formula; symmetry; system; theory; remark; ω_max(Γ) [cm-1]; observed
pyrochlore La2Ti2O7; #227; +2% (001) biaxial strain, out-of-plane dimension fixed; DFT-PBEsol; without LO-TO splitting; 680; -
MgSiNSb; P3m1; +2% uniaxial strain along [0001]; DFT-PBEsol; without LO-TO splitting; 852; -
PbBi2Te4; #119; -; GFN1-xTB (tight binding); without LO-TO splitting; 156; -
NiCu2; #225; -; DFT-PBE; without LO-TO splitting; 255; -
LaY2AlO6; #8; -; MACE-MPA-0+D3(BJ) (machine-learned potential); without LO-TO splitting; 638; -
MnCu7As4; Amm2; -; SevenNet-l3i5 (machine-learned potential); without LO-TO splitting; 221; -
Sr2HfTiO6; #25; -; MACE-MPA-0 (machine-learned potential); without LO-TO splitting; 776; -
NbSe2; -; nanosheet, biaxially strained in plane by -2.4%; GFN1-xTB (tight binding); without LO-TO splitting; 281; -
Al2B4N5Sb; #38; -; PET-MAD-S 1.6+D3(BJ) (machine-learned potential); without LO-TO splitting; 1650; -
h-MgO; P63/mmc; at 16 GPa; DFT (LDA); without LO-TO splitting; 639; MgO (rocksalt, Fm-3m) at ambient pressure: highest zone-centre phonon 401 cm⁻¹ (powder, IR absorption)
NaCl-type ScP; -; -; DFT-PBE; without LO-TO splitting; 302; -
ZrTi3Se8; #65; -; MACE-MPA-0 (machine-learned potential); without LO-TO splitting; 241; -